Calculated properties

Task: estimate the revTPSS result for tetragonal strontium hafnate (+0.75% biaxial strain parallel to (110)).
Answer: calculated minimum vertical band gap 4.163 eV
In the lab, SrHfO3 (Pnma) shows a band gap of 6.1 eV (film, spectroscopic ellipsometry).

Task: estimate the DFT-LDA result for 15R-silicon carbide (ε_[11-20] = +0.8%, uniaxial).
Answer: calculated minimum vertical band gap 3.201 eV
In the lab, unstrained SiC (cubic, F-43m) shows a smallest direct gap of 6.0 eV (300 K).

Task: estimate the DFT (r2SCAN) result for ordered Ba0.125Sr0.875Ge2 in Pm (keeping the BaSr7Si16 lattice).
Answer: calculated minimum vertical band gap 0.679 eV

Q: What does SCAN+rVV10 give for Sr2SnI6 in C2/m (+3% biaxial strain in the (001) plane)?
A: The calculated minimum vertical band gap is 2.660 eV.

Q: What does DFT-LDA give for In3GaAl2N6 in P3m1?
A: The calculated minimum vertical band gap is 0.557 eV.

Q: What does DFT (PBEsol) give for GaNaAs in C2/m (-1% biaxial strain parallel to (001))?
A: The calculated minimum vertical band gap is 0.420 eV.

Q: What does PBE0 give for BiCdO2Cl in P2_1/m?
A: The calculated minimum vertical band gap is 4.983 eV.

Q: What does r2SCAN+rVV10 give for SAt in P-1?
A: The calculated minimum vertical band gap is 1.562 eV.